Compound & Symmetry & Case & expt. & Method & Remark & Result \\
\hline
hexagonal ReRh3 & P6_3/mmc, No. 194 & - & - & DFT-LDA & - & theoretical band gap 0.00 eV \\
tetragonal SrBaTi2N4 & P4mm, No. 99 & - & - & DFT (r2SCAN) & - & volume per atom 15.3 Å³/atom \\
triclinic SrAs2SeS3 & P1, No. 1 & - & - & PET-OMAD-S (machine-learned potential) & - & polycrystalline transverse sound velocity 1.308 km s⁻¹; Debye temperature (elastic) 146.1 K \\
orthorhombic Y2PdSi & Amm2, No. 38 & - & - & rev-vdW-DF2 & - & volume per atom 22.3 Å³/atom \\
tetragonal SnGe2SiSe8 & P-4, No. 81 & - & - & DFT (PBEsol) & - & theoretical band gap 1.41 eV \\
tetragonal ZrSn2Ga & I4/mmm, No. 139 & - & - & PET-OMAD-S (machine-learned potential) & without LO-TO splitting & highest optical phonon frequency at Γ 176 cm⁻¹ \\
monoclinic RbSnH & P2_1/m, No. 11 & - & - & PBEsol+SOC & - & Debye temperature (elastic) 154.2 K \\
orthorhombic Co4AlIn2Ge & Pmmm, No. 47 & +1.5% (001) biaxial strain & - & optB88-vdW & - & DOS within ~0.2 eV of EF 0.520 states/eV per atom; spin polarization P close to the Fermi level 30.44 %; largest atomic spin magnetic moment 0.603 Bohr magnetons \\
YZr4O9 & P1 & at 7.5 GPa & - & hybrid DFT (HSE06) & - & volume per atom 11.7 Å³/atom \\
tetragonal In3PAs2 & I-4m2, No. 119 & - & In3PAs2 (alloy, F-43m): band gap 0.7 eV (0 K, transmission edge and photoluminescence) & DFT (r2SCAN) & - & theoretical lowest direct bandgap 0.373 eV \\
MgHgZnSe3 & Pmm2 & - & - & hybrid DFT (HSE06) & doubtful: it includes the strain energy of another functional's geometry & ΔHf -0.85 eV atom⁻¹ \\
cubic MnNi7 & Fm-3m, No. 225 & - & - & MACE-MPA-0 (machine-learned potential) & - & volume per atom 11.2 Å³/atom \\